First-principles data

Crystal, Space group, Case, Theory, Remark, Result, observed
MoPd4, R-3m, -, EAM (force field), without LO-TO splitting, ω_max(Γ) 199 cm-1, -
Fe2GaMoN, P4/mmm, -, mBEEF, -, net magnetization 0.79 μB/atom, -
ordered Mg0.5Hg0.5Te0.5Se0.5, Cm, -, DFT (r2SCAN), -, a-axis lattice constant 14.75 Å; length of lattice vector b 4.474 Å; c 7.635 Å; mass density 5.790 g/cm^3; ⟨dNN⟩ 2.667 Å; conventional unit cell angle β 100.7 °, -
Nb5RuCN5, P3m1, -, r2SCAN-L, -, DOS near EF (about ±0.4 eV) 0.553 states/eV per atom, -
Heusler GaNi2Ta, -, -, PET-OMAD-S (machine-learned potential), -, average volume per atom 12.9 A^3/atom, volume 13.05 Å³/atom (diffraction)
Mg4OP2, I4/mmm, -, MACE-MPA-0 (machine-learned potential), -, shear modulus (VRH average) 48.30 GPa; Hill Young's modulus EH 122.5 GPa; elastic constant C11 166.1 GPa; elastic constant C12 45.69 GPa; elastic constant C13 50.59 GPa; elastic constant C33 168.4 GPa, -
Mg2S3Sr, P-3m1, -, DFT (r2SCAN), -, mass density 3.119 g/cm^3; ⟨dNN⟩ 2.697 Å; a-axis lattice constant 3.871 Å; c 9.536 Å; ⟨d⟩ from the Sr site to its 6 NNs 2.924 Å, -
ordered Hg0.75Zn0.25Se, I-42m, -, SevenNet-0 (machine-learned potential), -, shear modulus (VRH average) 11.90 GPa; Hill Young's modulus EH 32.76 GPa; elastic constant C11 54.01 GPa; elastic constant C12 40.14 GPa; elastic constant C13 39.57 GPa; elastic constant C33 52.46 GPa, -
SeTe2, P63mc, -, CHGNet 0.3.0+D3(BJ) (machine-learned potential), doubtful: it relaxed to a cell whose proportions differ from the given one's by over 8%; without LO-TO splitting, ω_max(Γ) 153 cm-1, -
Cd2PbS2Te, I-4m2, -, DFT (LDA), -, calculated band-gap energy 0.86 eV, -
NbWIr6, P-6m2, -, hybrid DFT (HSE06), -, average volume per atom 14.4 A^3/atom, -
MoTaTiW, Pmmm, -, PET-MAD-S 1.6 (machine-learned potential), without LO-TO splitting, ω_max(Γ) 259 cm-1, -
NNi8, Fm-3m, -, optB86b-vdW, -, net magnetization 0.25 μB/atom, -
OSSb, I4/mmm, "[110] axis strained by +2%, remaining dimensions unchanged", DFT (PBEsol), -, DOS near EF (about ±0.2 eV) 0.114 states/eV per atom; elastic strain energy 4.398 meV per atom; uniaxial normal stress (compression negative) 3.922 GPa, -
Ag3CuIn2, Pm, under +1.5% shear between [001] and [010], DFT (PBEsol), without LO-TO splitting, ω_max(Γ) 180 cm-1, -
Ag2Au2La, Immm, -, vdW-DF-C09, doubtful: the cell and its end members may not have kept one structure, mixing enthalpy with respect to I4/mmm LaAu4 and I4/mmm LaAg4 -35.14 meV per atom, -
AlBr6Rb, P1, -, DFT (PBEsol), -, average volume per atom 38.1 A^3/atom, -
CuY3, P4/mmm, -, DFT (r2SCAN), -, mass density 5.036 g/cm^3; ⟨dNN⟩ 3.120 Å; a-axis lattice constant 3.488 Å; c 8.952 Å; ⟨d⟩ from the Cu site to its 8 NNs 2.998 Å, -
MgGdCu2, Fm-3m, -, PBEsol+SOC, -, DOS near EF (about ±0.2 eV) 0.764 states/eV per atom; maximum local spin moment 6.823 μB; maximum on-site orbital magnetic moment (absolute value) 0.034 μB, -
BaGePtSr, R3m, -, DFT (PBEsol), -, ρλ perpendicular to the c-axis 33.33 10⁻¹⁶ Ω m²; VRH Poisson's ratio 0.321, -
AgCuLa2, Amm2, -, MS1, -, DOS near EF (about ±0.2 eV) 0.872 states/eV per atom; average vF 3.055 10⁵ m/s, -
RuAl2, Fddd, -1% biaxial strain in the (100) plane, DFT (r2SCAN), -, a-axis lattice constant 4.730 Å; length of lattice vector b 7.900 Å; c 8.695 Å; mass density 6.338 g/cm^3; ⟨dNN⟩ 2.551 Å; d_min(Al–first shell) 2.551 Å, RuAl2 (Fddd): a = 4.715 Å (on the paper's own axes); unstrained RuAl2 (Fddd): density 6.206 g/cm³ (X-ray)
AlPSSe3, P1, -, r2SCAN-L, -, calculated minimum vertical band gap 1.823 eV, -
AcRhH6, R-3m, -2% biaxial strain in the (0001) plane, hybrid DFT (HSE06), without LO-TO splitting, ω_max(Γ) 2024 cm-1, -
BiMg2O6Sb, R-3, -, SevenNet-0 (machine-learned potential), without LO-TO splitting, ω_max(Γ) 619 cm-1, -
In5N3Sb2, R-3m, -, DFT (r2SCAN), without LO-TO splitting, ω_max(Γ) 491 cm-1, -
GeMgSe4Zn, I-4, -, WC, -, calculated band-gap energy 1.24 eV, -
O2P2Pt, R-3m, 3 GPa, rVV10, -, DOS near EF (about ±0.2 eV) 0.259 states/eV per atom, -
Cu3O5Sr2, Cmmm, -, r2SCAN+rVV10, -, average volume per atom 13.0 A^3/atom, -
Zn2HgGe3As6, C2, -, DFT (PBEsol), -, lowest optical phonon frequency at Γ (imaginary shown as negative) 39.79 cm-1, -
CMn2, Pnnm, -, rMS-RPBEl, -, DOS near EF (about ±0.2 eV) 0.485 states/eV per atom; electron spin polarization in an energy window around EF -13.77 %; maximum local spin moment 2.638 μB, -
InGaB2N4, R3m, -, DFT (PBEsol), -, average volume per atom 9.4 A^3/atom, -